DFT results

Compound  Symmetry  Case  Theory  Remark  Result  measured
PtGe  P4/nmm  -  BLYP  doubtful  mean Fermi velocity ⟨vF⟩ 6.412 10⁵ m/s  -
TiTaGaC  P-3m1  -  HSE06  without LO-TO splitting  highest-frequency Γ mode without LO–TO splitting 706 cm-1  -
SrMgAgSn2  I-4m2  +3% uniaxial strain along [001], other dimensions held  HSE06  -  minimum optical phonon frequency ω_min at the Γ point (imaginary modes negative) 46.50 cm-1  -
SrZrO3  Pnma  +2% biaxial strain in the (001) plane, other dimensions held  GW (G0W0 from r2SCAN)  -  calculated electronic band gap 5.31 eV  -
Cu3AgIn  Cm  at p = 10 GPa  vdW-DF3-opt1  -  mean density of states in a window of roughly ±0.2 eV centred on EF 0.270 states/eV per atom  -
Ga2AlP3  I-4m2  -  GLLB-SC  -  calculated electronic band gap 2.69 eV  -
Cr6O  P-31m  -  r²SCAN  -  minimum optical phonon frequency ω_min at the Γ point (imaginary modes negative) 68.30 cm-1  -
SrMgO4  C2  -  r²SCAN  -  ε(0) 8.5  -
LiNbO3-type MgTiO3  R3c  -  PBEsol  -  orientationally averaged refractive index in the long-wavelength limit 2.271; ne − no -0.110  MgTiO3 (geikielite (hexagonal), R-3): refractive index = 2.19 (mean index)
gamma-H4NBr  P4/nmm  +0.75% uniaxial strain along [100]  r2SCAN+D3(BJ)  without LO-TO splitting  highest-frequency Γ mode without LO–TO splitting 3268 cm-1  unstrained H4NBr (phase II, disordered cubic (CsCl type), P-43m): highest zone-centre phonon = 3135 cm⁻¹ (single crystal, 300 K, F2 N-H stretch (nu3), highest Raman-active fundamental, Raman scattering)
Cs2SrCaH6  Fm-3m  -  PBEsol  -  bulk modulus 23 GPa  -
Rb2CdZrO4  I-4  in the K2CdZrO4 lattice  MACE-MPA-0 (machine-learned potential)  doubtful: it relaxed to a cell whose proportions differ from the given one's by over 8%; without LO-TO splitting  highest-frequency Γ mode without LO–TO splitting 724 cm-1  -
Y2GaSb4  P-4m2  -  PBEsol  -  stiffness matrix element C33 56.68 GPa; stiffness matrix element C44 32.60 GPa; Poisson's ratio (Voigt–Reuss–Hill average) 0.293; isotropic aggregate VP 3.799 km s⁻¹; transverse wave speed cT in a polycrystalline solid 2.057 km s⁻¹; elastic Debye temperature θD 230.4 K  -
gamma-TiCu  -  (100) biaxial strain, ε = +2.4%  r2SCAN+D3(BJ)-ATM  -  cell volume per atom 14.2 Å^3/atom  unstrained TiCu (P4/nmm): volume = 14.22 Å³/atom (diffraction)
Cs2CdGeS4  I-4  -  SCAN+rVV10  -  E_f -1.05 eV/atom  -
SrMg3SnN4  Cm  -  LDA  -  calculated Eg (direct) 0.967 eV  -
LuInB2O6  R-3  -  PBEsol  -  directional harmonic mean hole mass ⟨1/mh*⟩⁻¹ 1.473 m0; Voigt–Reuss–Hill shear modulus 69.05 GPa; Hill Young's modulus EH 181.1 GPa; stiffness matrix element C11 304.2 GPa; stiffness matrix element C12 130.9 GPa  -
In2Ga2NSb3  P3m1  -  PET-MAD-S 1.6 (machine-learned potential)  -  cell volume per atom 26.6 Å^3/atom  -
V3S5Se  P3m1  in the Mo3S5Se lattice  r2SCAN+D3(BJ)  -  average nearest-neighbor distance 2.368 Å; average of the 6 shortest interatomic distances from the V site 2.376 Å  -
Zr2SnS2Se4  P3m1  on the lattice of Zr2TiS2Se4  HSE06+D3(BJ)  -  calculated electronic band gap 0.37 eV  -
Al2BP2As  I-4m2  -  M08-SO  -  calculated electronic band gap 3.65 eV  -
ordered Mg0.5Zn0.5Te  Pmc21  (100) biaxial strain, ε = -1.2%  r²SCAN  -  ε(0) 8.7  -
HfPt2Si2  I4/mmm  -  TM  -  mean density of states in a window of roughly ±0.2 eV centred on EF 0.579 states/eV per atom  -
In3P2As  Pmn21  -  SOGGA11-X  -  calculated Eg (direct) 2.576 eV  -
Cs2LiWF6  Fm-3m  -  r²SCAN  without LO-TO splitting  highest-frequency Γ mode without LO–TO splitting 496 cm-1  -
tetragonal LaVO4  I41/amd  -  PBEsol  -  Voigt–Reuss–Hill shear modulus 34.83 GPa; Hill Young's modulus EH 95.01 GPa; stiffness matrix element C11 199.1 GPa; stiffness matrix element C12 38.46 GPa; stiffness matrix element C13 78.01 GPa  -
Hf2NbAg  P4/mmm  -  rev-vdW-DF2  -  cell volume per atom 19.4 Å^3/atom  -
Ca2MgN6C6O6  R-3  -  r2SCAN+D3(BJ)-ATM  -  cell volume per atom 9.9 Å^3/atom  -
IrPdCuAl  F-43m  -  PBEsol  -  electrical resistivity at 300 K 6.0 uOhm cm  -
MgLu3O  Pm-3m  -  HISS  -  mean density of states in a window of roughly ±0.2 eV centred on EF 0.466 states/eV per atom  -
LaZrBiO6  P312  -  SCAN  -  E_f -2.66 eV/atom  -
Ca4PtPd  C2/m  -  PBEsol  -  mean density of states in a window of roughly ±0.2 eV centred on EF 0.410 states/eV per atom; Voigt–Reuss–Hill shear modulus 6.85 GPa; Hill Young's modulus EH 18.65 GPa; Poisson's ratio (Voigt–Reuss–Hill average) 0.362; isotropic aggregate VP 2.783 km s⁻¹; transverse wave speed cT in a polycrystalline solid 1.294 km s⁻¹  -